[r2SCAN] Sc2In2N (space group R-3m), neutral In vacancy, In-rich: formation energy = 1.62 eV
[r²SCAN+rVV10] CdPdIn2Te4 (space group I-42m): bulk modulus = 47 GPa
[r2SCAN] monoclinic Cu6AgAu5 (space group C2/m, #12): magnetic moment = 0.00 μB per atom
[r2SCAN] monoclinic In16SnSe8S15 (space group Cm, #8), (010) surface plane (remark: perhaps lowered by a distortion): surface energy = 0.35 J/m²
[HSE06+D3] orthorhombic YSbO2S (space group Pnma, #62): calculated least direct gap = 2.88 eV, calculated band gap with spin-orbit coupling = 2.54 eV, density = 5.35 g/cm³, energy above competing phases = 148 meV/atom
[r²SCAN+rVV10] orthorhombic LiInSiTe4 (space group P2221, #17): volume = 32.9 Å³ per atom
[revTPSS] tetragonal Rh2NbAl (space group I4/mmm, #139): volume = 14.6 Å³ per atom
[HSE06] triclinic strontium germanate (space group P-1, #2): volume = 16.3 Å³ per atom; vs measured: SrGeO3 (C2/c): volume 15.91 Å³/atom (293 K, diffraction)
[r2SCAN] cubic CmZrO4 (space group Fd-3m, #227): volume = 12.0 Å³ per atom
[r2SCAN] orthorhombic Y2Ge3 (space group Fmmm, #69): mean energy of a set of vacancies = 1.70 eV
[r2SCAN] cubic Ni2Cu2Al3Si (space group Pn-3m, #224): magnetic moment = 0.00 μB per atom
[r2SCAN] triclinic GdSn2V8SbO28 (space group P-1, #2): bulk modulus = 65 GPa
[r²SCAN+rVV10] monoclinic TcIn15Al16Sb31Se (space group Cm, #8): bulk modulus = 51 GPa
[GW (G₀W₀@r²SCAN)] triclinic Pd2Sc23Ga7O48 (space group P1, #1), start: r²SCAN: calculated band gap = 2.64 eV
[r2SCAN] triclinic In8Ga7MoF32 (space group P-1, #2): formation energy = -2.53 eV per atom
[r²SCAN+rVV10] triclinic (H3O)8NiSn3Cl24·32H2O (space group P-1, #2): calculated band gap = 0.87 eV